First-principles data

| crystal | symmetry | case | theory | remark | result | measured |
|---|---|---|---|---|---|---|
| AlGaAs₂ | Pmn2₁, No. 31 | (100)-oriented surface, 12.2 Å thick | DFT-PBE | - | ionization potential 5.1 eV | - |
| Ga₇As₃PSb₃ | P1, No. 1 | - | DFT-PBEsol | doubtful: it includes the strain energy of another functional's geometry | formation energy -0.2 eV per atom | - |
| Ni₂H | R-3m, No. 166 | (11-20)-oriented surface, 3.8 Å thick | DFT-PBE | - | distance between the film's outermost nuclei 2.538 Å; shortest distance between two atoms 1.774 Å | - |
| Ge₃Sn₃N₈ | Pm, No. 6 | - | DFT-PBEsol | - | calculated band gap 0.7 eV | - |
| In₃Se₂S | Cm, No. 8 | two-dimensional crystal, 2-layer-thick film | PBE+D3(BJ) | doubtful | electron affinity 4.5 eV | - |
| SiSn | Pmm2, No. 25 | (100)-oriented surface, H-terminated 14.9 Å slab | hybrid DFT (HSE06) | - | calculated band gap 1.3 eV | - |
| NaSbO₂ | C2/c, No. 15 | - | PBEsol+D3 | - | calculated band gap 1.4 eV | - |
| Au₄Ti | I4/m, No. 87 | (110)-oriented surface, 13.7 Å thick | DFT-PBEsol | - | surface energy 1.5 J/m² | - |
| CdSnSb2 | R3m | - | MACE-MPA-0 (machine-learned potential) | - | volume 36 Å³ per atom | - |
| stishovite (SiO₂) | P4₂/mnm, No. 136 | (100)-oriented surface, 6.3 Å thick | RPBE | - | ionization potential 8.6 eV | SiO2 (amorphous): ionisation energy = 9.4 eV |
| Cu3In2AlO6 | C2/m | neutral In vacancy, 36-atom cell, from the pure elements | SevenNet-0 (machine-learned potential) | - | formation energy 4.4 eV | - |
| PbCa₂O₄ | Pbam, No. 55 | - | PET-OMAD-S (machine-learned potential) | - | volume 14 Å³ per atom | volume = 13.73 Å³/atom (diffraction) |